First-principles data

As measured, Mn2P2O7 (C2/m) has a volume of 11.45 Å³/atom (diffraction).
Q: What does r²SCAN+U give for thortveitite-type Mn2P2O7 [C2/m]?
A: The mean atomic volume is 11.5 A^3/atom.

When WOCl4 (I4) is measured, the formation enthalpy is -671 kJ/mol, or -1.16 eV/atom (298 K).
Q: What does r²SCAN0 give for tetragonal WOCl4 [I4]?
A: The formation energy is -1.31 eV/atom.

Q: What does SCAN give for trigonal PtSe2 [P-3m1] (remark: without LO-TO splitting)?
A: The maximum zone-center phonon frequency (no LO-TO splitting) is 233 cm-1.

Task: estimate the rev-vdW-DF2 result for chalcopyrite CdSnAs2.
Answer: bulk modulus B_0 50 GPa

Q: What does MS2 give for PrFe4P12 [Im-3]?
A: The polycrystalline shear modulus G is 128 GPa, the Young's modulus of a randomly oriented polycrystal is 303 GPa, the isotropic Poisson ratio ν is 0.184, the elastic stiffness constant C11 is 342 GPa, the elastic stiffness constant C12 is 68.6 GPa and the elastic stiffness constant C13 is 68.6 GPa.

In experiments on AuSe (C2/m), a = 8.355, b = 3.663, c = 6.262 Å (X-ray diffraction, on the paper's own axes).
Task: estimate the r²SCAN+D3 result for monoclinic AuSe [C2/m].
Answer: lattice parameter along the a axis 8.367 Å, lattice constant b 3.683 Å, lattice parameter c 6.353 Å and crystallographic angle β 105.68 degrees

In the lab, RuO2 (Pa-3) shows a = 4.859 Å (time-of-flight neutron powder diffraction).
Task: estimate the vdW-DF-cx result for cubic RuO2 [Pa-3].
Answer: lattice parameter along the a axis 4.831 Å

Task: estimate the DFT-PBEsol result for stannite Cu2CoSnS4.
Answer: spin contribution to the Co magnetic moment 1.75 Bohr magnetons

When Ru2MnGe (Fm-3m) is measured, a = 5.985 Å (powder).
Q: What does DFT (LDA) give for L21 Ru2MnGe?
A: The lattice parameter along the a axis is 5.881 Å.

Measurements on BaMn2Sb2 (I4/mmm) find a band gap of 0.41 eV (tetragonal ThCr2Si2-type, four-probe electrical resistivity).
Task: estimate the HSE06+D3 result for tetragonal BaMn2Sb2 [I4/mmm] (remark: D3 may have made this false).
Answer: computed minimum vertical gap between the valence and conduction bands 0.85 eV

When CdTe (F-43m) is measured, the band gap is 1.4 eV (298 K, direct).
Q: What does G0W0 from r²SCAN give for zinc-blende CdTe [F-43m] (on the r2SCAN+rVV10 structure)?
A: The computed E_g is 1.80 eV.

When Fe2B (I4/mcm) is measured, the net moment is 1.27 μB/atom (at a low temperature, by magnetometry, on a single crystal).
Task: estimate the optB86b-vdW result for CuAl2-type Fe2B.
Answer: magnetic moment per atom 1.18 Bohr magnetons per atom

In experiments on WO2 (P21/c), the volume is 11.09 Å³/atom (diffraction).
Task: estimate the rVV10 result for monoclinic WO2 [P21/c].
Answer: mean atomic volume 11.6 A^3/atom

Task: estimate the BEEF-vdW result for HfMo2 [Fd-3m].
Answer: magnetic moment per atom 0.00 Bohr magnetons per atom

Q: What does revPBE+D3 give for tetragonal TlGaTe2 [I4/mcm]?
A: The computed minimum vertical gap between the valence and conduction bands is 0.29 eV.

Experimentally, ZrGeTe4 (Cmc21) has an optical gap of 0.5 eV (roughly, an indirect gap, at room temperature, from a Tauc plot, on bulk flakes).
Q: What does G0W0 from r²SCAN give for orthorhombic ZrGeTe4 [Cmc21] (at the r2SCAN+rVV10 geometry)?
A: The computed E_g is 0.78 eV.